[DFT (LDA)] LaYAl2O6 [R32], Si substituting for Al, 1 in 8: calculated widest gap near the Fermi level = 4.401 eV, calculated gap between filled and empty levels = 0.000 eV
[DFT-PBE] WSeS [No. 187], substitutional Sb impurity at the S site (site 1 of 2), 1 in 12: calculated widest gap near the Fermi level = 0.580 eV, calculated gap between filled and empty levels = 0.000 eV [measured: WSeS (P3m1): optical gap 1.89 eV (film, 1 layer, 4 K, reflectance contrast and photoluminescence)]
[MACE-MPA-0 (machine-learned potential)] Li16TaNbP8O [No. 146]: bulk modulus = 49 GPa
[PBE+D3(BJ)] CdZnO2 [R3m], (11-20) surface, 5.1 Å film: electron affinity = 4.6 eV
[DFT-PBE] face-centered cubic Co(111) surface, 14.2 Å film (remark: doubtful): magnetic moment = 1.7 μB/atom
[DFT-PBEsol] tetragonal MgF2, neutral Mg vacancy, under -2.4% of biaxial strain in the (001) plane, 24-atom cell, Mg-rich: formation energy = 13.0 eV
[DFT-HSE06] Ca2SeTe [No. 166]: calculated band gap = 2.4 eV
[DFT-PBE] LaNi2P2 [I4/mmm], (100) surface, 4.0 Å film: density of states within about 0.2 eV of the Fermi level = 0.570 states/eV per atom
[DFT-PBEsol] C14 YOs2, substitutional Sc impurity at the Y site, 8.33% Sc: density of states within about 0.4 eV of the Fermi level = 0.926 states/eV per atom
[DFT-PBE] Sn3GeO8 [No. 65]: lattice constant a = 6.695 Å, lattice constant b = 6.724 Å, lattice constant c = 6.328 Å
[HSEsol] magnesium zinc oxide MgZn7O8 [No. 38], neutral Zn vacancy (site 2 of 4), 32-atom cell: calculated widest gap near the Fermi level = 1.332 eV, calculated gap between filled and empty levels = 0.221 eV, net spin moment of the cell = 2 μB, largest spin moment on one atom = 0.430 μB
[DFT (LDA)] titanium niobium nitride Ti2NbN3 [No. 164], (10-10) surface plane, 5.2 Å film: calculated band gap = 0.0 eV
[LDA (VWN)] L12 Ag3In: density of states within about 0.2 eV of the Fermi level = 0.311 states/eV per atom, mean Fermi velocity = 12.14 10⁵ m/s
[DFT-HSE06] hafnium titanium sulfide HfTiS4 [No. 7], neutral antisite Ti on the Hf sublattice, 24-atom cell: calculated widest gap near the Fermi level = 1.293 eV, calculated gap between filled and empty levels = 1.293 eV
[TPSS] In5P3As2 [I-4m2], (100) surface, 4.3 Å film: ionization potential = 5.2 eV
[PBE+D3(BJ)] YTaSe2S4 [No. 6]: density of states within about 0.4 eV of the Fermi level = 0.216 states/eV per atom, energy of mixing from YTaS6 and YTaSe6 in the Pm structure = 13.49 meV/atom